Calculated properties

L12 PdAu₃ / PET-OMAD-S (machine-learned potential) / volume: 16.3 Å³ per atom
In₂AlAs₃ (indium aluminum arsenide) (Imm2) / PET-OMAD-S (machine-learned potential) / volume: 26.3 Å³ per atom
zinc-blende GaAs, -2.4% uniaxial strain parallel to [110] / bond-order (force field) / volume: 22.5 Å³ per atom [experiment: unstrained GaAs (F-43m): volume 22.59 Å³/atom (diffraction)]
TlBiS2 (R-3m), at 6 GPa / DFT-PBEsol / volume: 23.6 Å³ per atom [experiment: TlBiS2 (R-3m) at ambient pressure: volume 26.59 Å³/atom (295 K, diffraction)]